{"compound": "Hf2CN", "space_group": "R-3m", "system": "+1% biaxial strain in the (11-20) plane", "method": "DFT-PBEsol", "cell volume per atom [Å3/atom]": 12.0}
{"compound": "Fe4Co3Ni", "space_group": "Im-3m", "system": "+1% uniaxial strain along [111]", "method": "DFT-PBE", "mean density of states in a window of roughly ±0.2 eV centred on E_F [states/eV per atom]": 1.064, "spin polarisation of the electronic states near the Fermi level [%]": -71.72, "largest atomic spin magnetic moment [μ_B]": 2.755, "strain energy [meV per atom]": 0.935, "uniaxial stress (+ tensile, − compressive) [GPa]": 2.781}
{"compound": "NbO5Ta", "space_group": "P21/m, #11", "method": "HSE06@PBE", "remark": "doubtful: the step to a band edge, which was taken from another method's bands, may not hold here", "computed band gap [eV]": 4.01}
{"compound": "rock-salt sodium bromide", "method": "DFT-PBE", "cell volume per atom [Å3/atom]": 27.6, "observed": "volume 26.65 Å³/atom (305 K, diffraction)"}